B2 CoTi by revPBE → density of electronic states g(E) within roughly 0.2 eV on either side of the Fermi level 0.847 states/eV per atom, average Fermi velocity 3.582 10⁵ m/s, spin polarisation of the electronic states near the Fermi level 45.78 %, max. atomic spin moment ms 0.954 Bohr magnetons
In2SeS (P-6m2) by PET-MAD-S 1.6+D3(BJ) (machine-learned potential) → V/N 27.9 Å³/atom
cubic perovskite PbSnO3 (Pm-3m) by AM05 → V/N 13.5 Å³/atom [experiment: PbSnO3 (Fd-3m): volume = 15.39 Å³/atom (diffraction)]
ScInAl2O6 (R3) by DFT-PBE → directional harmonic mean hole mass ⟨1/mh*⟩⁻¹ 1.758 m₀
PbCl2 (P42/mnm), cell parameters taken from CaCl2 by DFT (LDA) → directional harmonic mean hole mass ⟨1/mh*⟩⁻¹ 0.895 m₀
Sn2ZrHfO6 (Pmm2), cell parameters taken from Ge2ZrHfO6 by HSE06@PBE → theoretical direct band gap 2.768 eV
Ga3AlO6 (R3) by GLLB-SC → theoretical band gap 5.71 eV [experiment: Al0.5Ga1.5O3 (alloy, monoclinic beta, C2/m): band gap = 5.15 eV (film, XPS energy loss onset)]
InCl3, two-dimensional structure by r2SCANh → ionisation energy 9.11 eV
tetragonal perovskite PbTiO3 by vdW-DF-cx (remark: doubtful) → effective mass of electrons 1.05 m₀
Bi3AlO6 (R3), (0001) biaxial strain, ε = +1.5% by PET-OMAD-S+D3(BJ) (machine-learned potential) → strain-induced change in total energy 3.531 meV atom⁻¹, avg. in-plane stress (+ = tension) 2.919 GPa
MnFe3N (P4/mmm) by DFT-PBEsol → magnetic moment per atom 1.67 μ_B/atom
γ-InSe, under uniaxial strain of +1.6% in the [11-20] direction by GLLB-SC → directional harmonic mean hole mass ⟨1/mh*⟩⁻¹ 0.154 m₀ [experiment: unstrained InSe (γ, R3m): hole mass = 0.17 m_e (along c, photoluminescence)]
Ge3Si5 (Pm) by PET-OMat-S (machine-learned potential) → V/N 21.6 Å³/atom
LaCoO2Se (Pmm2) by DFT-PBEsol (remark: without LO-TO splitting) → highest-frequency Γ mode without LO–TO splitting 626 cm-1
Ta2MoZn (Fm-3m) by DFT (r2SCAN) → min. optical phonon freq. at Γ (imag. as negative) 122.2 cm-1
Ni3Ag2Cu3In4 (P3m1) by MACE-MPA-0 (machine-learned potential) (remark: without LO-TO splitting) → highest-frequency Γ mode without LO–TO splitting 198 cm-1
Al3GaN4 (Pm-3m), (001) biaxial strain, ε = +0.75% by MACE-MPA-0+D3(BJ) (machine-learned potential) → strain-induced change in total energy 1.252 meV atom⁻¹, avg. in-plane stress (+ = tension) 3.053 GPa
zincblende HgSe (F-43m), (001) biaxial strain, ε = -1.2% by Stillinger-Weber (force field) → min. optical phonon freq. at Γ (imag. as negative) 217.3 cm-1
In4Al2P5Sb (Cm), cell parameters taken from In4Al2As5Sb by DFT (r2SCAN) → average nearest-neighbor distance ⟨dNN⟩ 2.555 Å, ⟨dNN⟩ (P site, 4-fold coordination) 2.591 Å
SbGa2P3 (Imm2), pressurized to 8 GPa by TPSS → density of electronic states g(E) within roughly 0.2 eV on either side of the Fermi level 0.351 states/eV per atom
Mg3NCl3 (Pm-3m) by DFT-PBEsol → effective mass of electrons 0.24 m₀
Cd2STe (P3m1), P3m1 chemical order, 12% hetero-pairs by Stillinger-Weber (force field) → energy per atom referenced to the P3m1-ordered phase with 25% unlike pairs -0.102 meV atom⁻¹
TaW2MoS8 (P3m1) by r2SCAN+D3(BJ) → unit cell dimension a 3.208 Å, length of lattice vector c 24.62 Å, crystal density 6.819 g/cm3, average nearest-neighbor distance ⟨dNN⟩ 2.419 Å, d_min(S–first shell) 2.409 Å, maximum distance from S to its first-shell neighbors 2.440 Å
Ta5MoC6 (C2/m) by PET-OMat-S (machine-learned potential) → min. optical phonon freq. at Γ (imag. as negative) -97.20 cm-1
GeSc4Te7 (P-3m1) by DFT (LDA) → effective mass of electrons 0.60 m₀
MgS2 (R-3m) by DFT-PBE → theoretical band gap 0.92 eV
AuAlAsI (R3m), under biaxial strain of +1.6% in the (0001) plane, other dimensions fixed by DFT-PBE → average nearest-neighbor distance ⟨dNN⟩ 2.522 Å, d_min(Au–first shell) 2.421 Å, maximum distance from Au to its first-shell neighbors 2.421 Å
FePd (R-3m), at 1.5 GPa by DFT (r2SCAN) → magnetic moment per atom 1.64 μ_B/atom [experiment: Fe0.5Pd0.5 (alloy, Fm-3m) at ambient pressure: saturation moment per atom = 1.604 μB]
ScGaAlN3 (Imm2) by GW (G₀W₀@PBEsol) → theoretical band gap 3.00 eV
YPb3 (Pm-3m) by DFT (LDA) (remark: doubtful) → average Fermi velocity 6.124 10⁵ m/s
AlTaCSi (R3m) by PET-OMAD-S (machine-learned potential) (remark: without LO-TO splitting) → highest-frequency Γ mode without LO–TO splitting 629 cm-1
Al2NP (P-6m2) by rVV10 → formation energy 0.02 eV/atom